* SbNbO4 (Cmmm, No. 65): PBEsol energy of formation -2.05 eV/atom
* germanium(II) sulfide (GeS), isolated sheet: PBE hole mass (harmonic mean over directions) 0.391 m_e
* AuCuPtSn (F-43m, No. 216): SevenNet-l3i5 (machine-learned potential) elastic constant C11 92.98 GPa, elastic constant C12 126.2 GPa, elastic constant C44 13.19 GPa
* La3Re2O10 (C2/m, No. 12), -2.25% biaxial strain in the (001) plane, other dimensions held: SevenNet-l3i5 (machine-learned potential) energy relative to the unstrained cell 13.30 meV/atom, mean in-plane stress, positive in tension -7.263 GPa
* Ge2S3Se, sheet: HSE06@PBE (remark: doubtful) electron affinity 5.47 eV
* Zr3TiN4 (Imma, No. 74): PBEsol density of states within about 0.4 eV of the Fermi level 0.376 states/eV per atom, energy relative to the P4/mmm order -0.127 meV/atom
* Ga3Al2N2As3 (R3m): PBE energy of formation -0.30 eV/atom
* PdAu2Cu3Sn2 (Pm, No. 6): PET-OMat-S (machine-learned potential) volume 16.6 Å³/atom
* antifluorite dirubidium selenide (Fm-3m, No. 225): r2SCAN+D3(BJ) volume 42.4 Å³/atom; vs lab value: volume 42.97 Å³/atom (diffraction)
* CdHg3STe3 (Pmm2): Stillinger-Weber (force field) volume 31.3 Å³/atom
* K3MnCu2F9 (P4/mmm, No. 123): PBE+U largest spin moment on one atom 4.550 μB
* titanium orthosilicate (TiSiO4) (Pmma, No. 51), +1.5% biaxial strain in the (001) plane: vdW-DF-cx volume 20.9 Å³/atom
* Sr2TiHfO6 (P4mm, No. 99): PBE (remark: doubtful: it includes the strain energy of another functional's geometry) energy of formation -3.25 eV/atom
* Cs2PtAuH6 (Fm-3m, No. 225): PW91 volume 16.5 Å³/atom
* CsInO2 (P63/mmc), at 8 GPa: HSE06@PBE calculated band gap 3.99 eV
* WRuIrPt (Pmm2, No. 25): PW91 (remark: doubtful: it includes the strain energy of another functional's geometry) energy of formation -0.18 eV/atom